Simulation summary

Formula & Symmetry & System & Method & Result & observed \\
\hline
YSi2 & R-3m & - & DFT (r2SCAN) & mean atomic volume 20 Å3/atom & YSi2 (P6/mmm): volume = 17.53 Å³/atom (diffraction) \\
K2Se2Te & No. 36 & - & G0W0@r2SCAN (with r2SCAN's spin-orbit coupling added) & calculated spin-orbit-corrected G0W0 minimum direct gap 1.71 eV; calculated difference between the direct and fundamental band gaps (G0W0+SOC) 0.16 eV & - \\
CoPdSn & P4/nmm & - & DFT (r2SCAN) & formation energy from the elements -0.1 eV per atom & - \\
AgAl2LiS4 & No. 7 & - & r2SCANh & mean atomic volume 21 Å3/atom & - \\
Mg2N8NiTi5 & No. 12 & - & DFT (r2SCAN) & mean atomic volume 10 Å3/atom & - \\
As4Be3Se & No. 115 & - & DFT (r2SCAN) & net magnetization 0.0 Bohr magnetons per atom & - \\
willemite-II N4Si3 & - & compare: structure & DFT-LDA & DFT-LDA atomic volume 9.42 Å3/atom; energy of formation ΔEf (DFT-LDA) -1.364 eV per atom & N4Si3 (P63/m): volume = 10.42 Å³/atom (diffraction); N4Si3 (β, P63): formation enthalpy = -827.8 kJ/mol \\
Ca2La2O5 & I4/mmm & - & DFT (r2SCAN) & density ρ 4.88 g cm⁻³; formation energy ΔEcp relative to the most competing phases 203 meV per atom; cohesive energy Ec 6.19 eV per atom & - \\
FeMnSe3Sn & No. 129 & - & r2SCAN+rVV10 & mean atomic volume 24 Å3/atom & - \\
F6KMgMn & No. 66 & - & r2SCAN+U & formation energy from the elements -3.2 eV per atom & - \\
AsCa2Fe4Si3 & No. 38 & - & DFT (r2SCAN) & density ρ 4.72 g cm⁻³; formation energy ΔEcp relative to the most competing phases 148 meV per atom; cohesive energy Ec 4.39 eV per atom; D(EF) 0.30 per eV per atom & - \\
HfRuW & No. 216 & - & DFT (r2SCAN) & density ρ 13.23 g cm⁻³; formation energy ΔEcp relative to the most competing phases 852 meV per atom; cohesive energy Ec 6.60 eV per atom; D(EF) 0.82 per eV per atom & - \\